Crystal, Symmetry, System, Method, Remark, Result, expt.
CoPt2NiSi2, R3m, "(11-20) slab, thickness t = 5.8 Å", PBE, -, surface energy per unit area 1.82 J/m^2, -
rutile-type zirconium dioxide, -, -, PBE, -, E_form -3.42 eV atom⁻¹, "ZrO2 (baddeleyite, P21/c): formation enthalpy = -1100.6 kJ/mol"
rock salt silver chloride, -, "(001) slab, thickness t = 14.0 Å", PBE+D3, -, VBM depth below vacuum 5.51 eV, AgCl (Fm-3m): ionisation energy = 7.55 eV (UPS)
ordered HgSe0.4Te0.6, C2, -, PET-OMat-S+D3(BJ) (machine-learned potential), -, average volume per atom 32.8 Å³/atom, -
MoSSe, Imm2, -, optB88-vdW, -, computed band gap 0.73 eV, "MoSSe (Janus 1H monolayer, P3m1): optical gap = 1.75 eV (monolayer, 77 K, photoluminescence)"
3R-molybdenum diselenide, -, "nanosheet, 1 layer thick", HSE06, "doubtful: the step to a band edge, which was taken from another method's bands, may not hold here", computed band gap 2.13 eV, "MoSe2 (3-layer polytype, R3m): optical gap = 1.51 eV (nanostructure, 2 layers, photoluminescence)"
Mg2CdZnO4, Pm, -, WC, -, reciprocal of the direction-averaged inverse hole effective mass 1.018 m_0, -
BiSbS3, P21/m, "nanosheet, 2 layers thick", PBE+D3(BJ), -, CBM depth below vacuum 5.17 eV, -
HfZr3Se4S4, C2, -, LDA, -, computed band gap 0.00 eV, -
In2Al2P3As, Cmm2, -, PBE, -, average volume per atom 24.1 Å³/atom, -
NaYAsBr, R3m, "(11-20) slab, thickness t = 12.4 Å", r2SCAN+rVV10, doubtful: it includes the strain energy of another functional's geometry, surface energy per unit area 0.86 J/m^2, -
La3Sc, Imm2, "Sc-site Hf (HfSc), 20% Hf-doped", PBEsol, -, density of states within about 0.4 eV of the Fermi energy 1.611 states/eV per atom, -
ordered Mg0.5Cd0.5Cl2, P2/c, "nanosheet, 1 layer thick", PBE+D3(BJ), -, mean distance to the closest neighbouring atom 2.540 Å; vertical height h between the lowest and highest atoms 2.886 Å; lattice parameter a 6.436 Å; b 7.473 Å, -
ordered MoS1.5Te0.5, P21/m, "nanosheet, 1 layer thick", vdW-DF-cx, doubtful, CBM depth below vacuum 3.66 eV, -
ordered W0.5Mo0.5Te2, C2/m, "nanosheet, 1 layer thick", PBE, -, VBM depth below vacuum 4.75 eV, -
ReRu, P3m1, "Ru-site Pt (PtRu) (site 3 of 5), 6.67% Pt-doped", PBEsol, -, density of states within about 0.4 eV of the Fermi energy 0.763 states/eV per atom, -
Cd2SeTe, P3m1, "(11-20) surface, 9.1 Å film", revPBE, -, CBM depth below vacuum 3.96 eV, -
GeSb2S4, R3m, "S-site I (IS) (site 3 of 4), substitution level 1/16", LDA, doubtful: it includes the strain energy of another functional's geometry, substitutional energy 1.09 eV, -
Tl3AsSeS2, Cm, -, PBEsol, -, CBM effective mass 0.25 m_0, -
corundum-type titanium(III) oxide, R-3c, "(0001) slab, thickness t = 7.0 Å", LDA, -, density of states within about 0.2 eV of the Fermi energy 1.237 states/eV per atom, -
Pt3PdBi3Sb5, P1, -, PBE, -, density of states within about 0.4 eV of the Fermi energy 0.335 states/eV per atom; formation energy referenced to the R-3 phases of Pt3PdBi8 and Pt3PdSb8 9.325 meV/atom, -
zircon-type lutetium orthovanadate, I41/amd, "(110) slab, thickness t = 7.4 Å", HSE06, -, CBM depth below vacuum 4.54 eV, -
LuScTi2O7, C2, "Ti-site vanadium, 25% V-doped", PBEsol, -, lattice parameter a 6.428 Å; b 9.059 Å; unit-cell edge length c 5.163 Å; average of the 4 shortest interatomic distances from the doping site 1.807 Å; ΔV/V (per-atom volumes) -0.673 %, -
Al3As2Sb, P3m1, "(11-20) slab, thickness t = 10.3 Å", r2SCAN+rVV10, -, CBM depth below vacuum 4.42 eV, -